Computed values

hexagonal LiSrN in P-6m2
functional: r2SCAN+rVV10
V/N: 14.2 Å³ per atom

PaPtP in P-6m2
functional: PBEsol
heat of formation: -1.18 eV atom⁻¹

orthorhombic TeI$_3$Br in Immm
functional: r2SCAN with independent particles and optB86b-vdW's gap, at long wavelengths
Δn(ω→0) in the IPA: 1.343
static refractive index in the independent-particle approximation: 4.24

Na2YInO4 in C2/m
functional: the Bethe-Salpeter equation (on r2SCAN's bands)
Bethe-Salpeter binding energy E$_b$ of the first singlet exciton: 0.415 eV

cubic Rb$_3$TlF$_4$ in Pm-3m
functional: r²SCAN
electron effective mass for density of states calculations: 1.96 m_e
minimum directional electron effective mass: 0.74 m_e
m*$_e$ along the heaviest axis: 0.74 m_e
vertical energy gap from the conduction band edge to the next band up: 1.32 eV
density of states effective mass of holes m$_{dh}$: 0.69 m_e
effective hole mass m$_h$* along the direction of smallest mass: 0.71 m_e

cubic PbBr$_2$ in Fm-3m, temperature: 300
functional: self-consistent phonons (a learned potential corrected by PBEsol, on DFT's structure as the potential relaxed it when warm)
static ω$_{min}$ in the superlattice (300 K, SCPH, PBEsol-corrected MLIP): 17 cm^-1
static frequency of the softest cell-doubling phonon at room temperature (SCPH, PBEsol-corrected potential): 17 cm^-1
static frequency of the lowest zone-center optical phonon at room temperature (SCPH, PBEsol-corrected potential): 50 cm^-1
static frequency ω of the lowest-lying q = 0 optical phonon (if a polar mode) at room temperature by SCPH on a PBEsol-corrected potential: 50 cm^-1
anharmonicity measure σ^A at room temperature (SCPH, structure relaxed with a PBEsol-corrected MLIP): 0.49
SCPH volume V at room temperature using an interatomic potential corrected to PBEsol: 32.94 Å³ per atom
measured: PbBr2 (Pnma): volume = 30.32 Å³/atom (diffraction)

triclinic Mg$_2$ZnTeO$_6$ in P-1
functional: PBE0
heat of formation: -1.91 eV atom⁻¹

hexagonal TiCuGa in P6$_3$/mmc
functional: r²SCAN
density: 6.98 g/cc
formation energy ΔE$_{cp}$ relative to the most competing phases: -28 meV/atom
crystal binding energy relative to isolated atoms: 4.18 eV atom⁻¹
DOS at E$_F$: 0.60 per eV per atom